Al₃B₅P₈ (space group P3m1, no. 156) | r2SCAN+D3(BJ) | electronic density of states near the Fermi level (within about 0.4 eV): 0.267 states/eV per atom
Sn₄Cu₃Au₄Pd (space group C2/m, no. 12) | r2SCAN | electronic density of states near the Fermi level (within about 0.4 eV): 0.316 states/eV per atom
Nb₃Ta₄C₇ (space group R-3m, no. 166), (0001) biaxial strain, ε = +1.5% | PBEsol | electronic density of states near the Fermi level (within about 0.4 eV): 0.338 states/eV per atom | E_strain: 9.052 meV/atom | mean in-plane normal stress in the tension-positive convention: 8.961 GPa
VNbTa₄N₆ (space group P-6, no. 174), at 2.5 gigapascals | LAK | electronic density of states near the Fermi level (within about 0.4 eV): 0.146 states/eV per atom
TaMoN2 (space group C2/m), -2.4% uniaxial strain along [010], other dimensions held | PBEsol | electronic density of states near the Fermi level (within about 0.4 eV): 0.374 states/eV per atom
Fe₂Sr₃O₅Br₂ (space group I4/mmm, no. 139), +2.25% [001] uniaxial strain, lateral dimensions fixed | LDA | electronic density of states near the Fermi level (within about 0.4 eV): 0.357 states/eV per atom | degree of spin polarisation around EF: -25.90 % | maximum local spin moment: 3.204 Bohr magnetons; vs measured: unstrained Fe2Sr3O5Br2 (I4/mmm): ordered moment 4.07 μB (for Fe, 2 K, neutron powder diffraction)
ScRe6Ge6 (space group P6/mmm) | PBEsol | electronic density of states near the Fermi level (within about 0.4 eV): 0.789 states/eV per atom
Fe8Co7Pt (space group P4/mmm) | WC | electronic density of states near the Fermi level (within about 0.4 eV): 0.773 states/eV per atom | degree of spin polarisation around EF: -57.14 % | maximum local spin moment: 2.883 Bohr magnetons
HMnO₂ (space group P2₁/c, no. 14), uniaxial [100] strain of -1.5% | LDA | electronic density of states near the Fermi level (within about 0.4 eV): 0.420 states/eV per atom | degree of spin polarisation around EF: -92.10 % | maximum local spin moment: 1.867 Bohr magnetons | E_strain: 1.796 meV/atom | axial stress under uniaxial loading (tensile positive): -5.241 GPa
Ta8C5 (space group R-3m) | PBEsol | electronic density of states near the Fermi level (within about 0.4 eV): 0.433 states/eV per atom
In₇Au₄Sb (space group Amm2, no. 38), uniaxial [010] strain of +1.5% | PBEsol (remark: doubtful) | electronic density of states near the Fermi level (within about 0.4 eV): 0.327 states/eV per atom
Al₈Mn₄La (space group I4/mmm, no. 139) | PBEsol | electronic density of states near the Fermi level (within about 0.4 eV): 0.714 states/eV per atom | degree of spin polarisation around EF: -16.02 % | maximum local spin moment: 2.169 Bohr magnetons
TiZrHfN₃ (space group P-3m1, no. 164), P-3m1-type order, 33% pairs of dissimilar atoms | LDA | electronic density of states near the Fermi level (within about 0.4 eV): 0.336 states/eV per atom
Co3Ni5B4 (space group Amm2) | PBE | electronic density of states near the Fermi level (within about 0.4 eV): 0.910 states/eV per atom | degree of spin polarisation around EF: -21.23 % | maximum local spin moment: 0.632 Bohr magnetons
MoIn₈SSe₆ (space group P3m1, no. 156) | r2SCAN+rVV10 | electronic density of states near the Fermi level (within about 0.4 eV): 0.227 states/eV per atom
pyrite-type palladium diselenide, (111) biaxial strain, ε = -1.5% | PBE | electronic density of states near the Fermi level (within about 0.4 eV): 0.559 states/eV per atom | E_strain: 3.088 meV/atom | mean in-plane normal stress in the tension-positive convention: -1.626 GPa